r2SCAN+SOC predicts that tetragonal Al₂Ag₂La in I4/mmm, no. 139 (+1.5% (110) biaxial strain) has a density of states within about 0.2 eV of the Fermi energy of 0.589 states/eV per atom, a strain-induced change in total energy of 3.482 meV per atom and an avg. in-plane stress (+ = tension) of 1.665 GPa.

HSE06 hybrid DFT predicts that tetragonal PtRu₂Ta in I-4m2, no. 119 has a theoretical band gap Eg of 0.00 eV.

PET-OMat-S+D3(BJ) (machine-learned potential) gives rhombohedral Al₇InAs₅Sb₃ in R3m, no. 160 a K0 of 61 GPa.

SOGGA gives monoclinic SnHgAgCuSe₂Te₂ in C2, no. 5 a mean atomic volume of 28.0 Å^3/atom.

MACE-MPA-0 (machine-learned potential) gives monoclinic AgRbSb₂S₄ in C2, no. 5 (lattice fixed to that of RbKSb₂S₄) (remark: doubtful: a control may not isolate what it is meant to, or may not be quite as described; without LO-TO splitting) a maximum zone-center phonon frequency (no LO-TO splitting) of 323 cm⁻¹.

PET-OMAD-S (machine-learned potential) predicts that RuTe2 in Pa-3 has a longitudinal acoustic velocity (polycrystalline average) of 4.821 km s⁻¹, a transverse wave speed cT in a polycrystalline solid of 2.836 km s⁻¹ and a Debye temperature from elastic constants of 334.9 K.

SevenNet-l3i5+D3(BJ) (machine-learned potential) predicts that tetragonal Mg₂La₄SrBaO₁₀ in I422, no. 97 has a lowest q = 0 optical phonon frequency ν_opt (minus sign if imaginary) of 48.12 cm⁻¹.

r2SCAN+D4 predicts that 3R β-CuCNS in R3m, no. 160 has a theoretical direct gap Eg,dir of 2.848 eV. Experiment gives CuCNS (rhombohedral beta-CuCNS, R3m) a smallest direct gap of 3.84 eV (film, UV-vis absorption).

HSE06 hybrid DFT predicts that rhombohedral GaMo₂C in R-3m, no. 166 (lattice fixed to that of Cr₂GaC) has a density of states within about 0.2 eV of the Fermi energy of 0.770 states/eV per atom and a mean Fermi speed of 4.385 10⁵ m/s.

DFT (PBEsol) gives orthorhombic AuIrWV in Pmmm, no. 47 a K0 of 286 GPa.

DFT-LDA gives tetragonal AuH₄WNS₄ in I-4, no. 82 a lowest q = 0 optical phonon frequency ν_opt (minus sign if imaginary) of -187.8 cm⁻¹.

r2SCAN meta-GGA predicts that Mg2SeTe in R3m (-3.6% biaxial strain in the (0001) plane) has an a-axis length of 4.221 angstrom, a unit cell dimension c of 22.11 angstrom, a density of 3.725 g/cm^3, an average nearest-neighbor distance ⟨dNN⟩ of 2.604 angstrom, a shortest Te–neighbor distance in the first coordination shell of 2.709 angstrom and a maximum distance from Te to its first-shell neighbors of 2.776 angstrom.

HSE06 hybrid DFT gives monoclinic Ga₃InSb₄ in Pm, no. 6 a theoretical band gap Eg of 0.33 eV. When Ga0.75In0.25Sb (alloy, F-43m) is measured, the band gap is 0.5 eV (polycrystal, 300 K, electrical and optical).

LAK gives MgNbIrNi in F-43m a mean atomic volume of 15.2 Å^3/atom.

rev-vdW-DF2 predicts that rhombohedral PtN₂O₂ in R-3m, no. 166 (at 3 gigapascals) has a lowest q = 0 optical phonon frequency ν_opt (minus sign if imaginary) of 99.19 cm⁻¹.

N12 gives monoclinic ZnMg₂C₃N₆ in C2/m, no. 12 (at 16 gigapascals) a mean atomic volume of 9.1 Å^3/atom.